Computed values

crystal & space group & system & method & result & lab value \\
\hline
1T-SnSe2 & - & +4.5% shear strain between [1-100] and [11-20] & PBE+D3(BJ) & mean distance to the nearest neighbour 2.703 Å; shortest distance from Se to its first shell of neighbours 2.703 Å; longest distance from Se to its first shell of neighbours 2.761 Å & - \\
monoclinic InGaO3 & C2/m & at 5 GPa & PET-OMat-S+D3(BJ) (machine-learned potential) & volume 12.2 Å³ per atom & InGaO3 (P63/mmc) at ambient pressure: volume = 11.42 Å³/atom (diffraction) \\